AlLaS2 (Pmn21, No. 31) by mBEEF => V/N 22.0 Å³ per atom
CuTaTi (P4/nmm, No. 129) by optPBE-vdW => V/N 15.9 Å³ per atom
AlNi2Pd (P4/mmm, No. 123), at 2.5 GPa by HSE12 (remark: doubtful: the cell isn't fully relaxed) => V/N 12.6 Å³ per atom
BiNO2F6 (Cmmm, No. 65), at 1.5 GPa by r2SCAN+D3(BJ) => V/N 13.0 Å³ per atom
RhAgRb2F6 (Fm-3m, No. 225) by SevenNet-0 (machine-learned potential) => V/N 17.4 Å³ per atom
IrAgCu2 (P4/mmm) by r2SCAN meta-GGA => V/N 13.7 Å³ per atom
AlTi2N (R-3m, No. 166) by DFT (PBEsol) => V/N 13.0 Å³ per atom
InScY2N4 (I4/mmm, No. 139), at 3 GPa by PET-OMAD-S (machine-learned potential) => V/N 13.0 Å³ per atom
cristobalite-type BPO4 (I-4), at 4 GPa by MS2 => V/N 9.9 Å³ per atom [measured: BPO4 (I-4) at ambient pressure: volume 10.38 Å³/atom (diffraction)]
ZrSn2S2Se4 (P3m1), -1.2% uniaxial strain along [0001] by HSE06+D3(BJ) => V/N 23.2 Å³ per atom
HgSr2I4 (R-3m, No. 166) by r2SCAN+rVV10 => V/N 45.0 Å³ per atom
Al7Sr2Mg (P-4m2, No. 115) by DFT (PBEsol) => V/N 22.3 Å³ per atom
SrTe (P63/mmc), +1.2% uniaxial strain along [11-20] by PET-MAD-S 1.6 (machine-learned potential) => V/N 38.1 Å³ per atom
CoAuNa2O4 (Cm, No. 8) by r2SCAN+rVV10 => V/N 13.4 Å³ per atom
Cd3MnO4 (Pmmm, No. 47) by DFT (PBEsol) => V/N 12.3 Å³ per atom
AuTa (P4/nmm, No. 129) by EAM (force field) (remark: doubtful: it relaxed to a cell whose proportions differ from the given one's by over 8%) => V/N 17.6 Å³ per atom
AuCa4 (Pm-3m, No. 221) by DFT-LDA => V/N 35.5 Å³ per atom
TiCo2Pt (P4/mmm), -2.25% biaxial strain in the (001) plane by mBEEF (remark: doubtful) => V/N 12.5 Å³ per atom
SrB2PtO6 (R-3), at 8 GPa by PET-MAD-S 1.6 (machine-learned potential) => V/N 10.9 Å³ per atom
AlB4N4P (R3m, No. 160) by HISS => V/N 7.7 Å³ per atom
calcium gallate (Fd-3m, No. 227) by DFT-LDA => V/N 11.4 Å³ per atom [measured: CaGa2O4 (P21/c): volume 13.29 Å³/atom (diffraction)]
AlIn2P3 (Cm, No. 8) by DFT (PBEsol) => V/N 20.2 Å³ per atom
L21 AlCo2Nb by HSE06 hybrid DFT => V/N 13.2 Å³ per atom
RuCoAl (Cmcm), -1.6% biaxial strain in the (001) plane by PET-OMat-S (machine-learned potential) => V/N 12.7 Å³ per atom
magnesium oxide (P42/mnm, No. 136) by rigid-ion Morse (force field) => V/N 12.6 Å³ per atom [measured: MgO (Fm-3m): volume 9.35 Å³/atom (300 K, diffraction)]
chalcopyrite MgSiP2 (I-42d) by HSE12 => V/N 20.6 Å³ per atom [measured: volume 20.65 Å³/atom (diffraction)]
Ni4PtPdFe2B4 (Amm2, No. 38) by r2SCAN meta-GGA => V/N 9.7 Å³ per atom
ZnSe (R3m) by PET-MAD-S 1.6 (machine-learned potential) => V/N 22.8 Å³ per atom [measured: ZnSe (F-43m): volume 22.76 Å³/atom (diffraction)]
Al3PAs2 (P3m1, No. 156) by DFT (PBEsol) => V/N 22.0 Å³ per atom
TaTi3C2 (P-3m1) by MACE-MPA-0 (machine-learned potential) => V/N 13.3 Å³ per atom
Mg2SO (Cmmm, No. 65) by MACE-MPA-0 (machine-learned potential) => V/N 18.0 Å³ per atom
BaAuIn3 (I4mm) by r2SCAN meta-GGA => V/N 27.9 Å³ per atom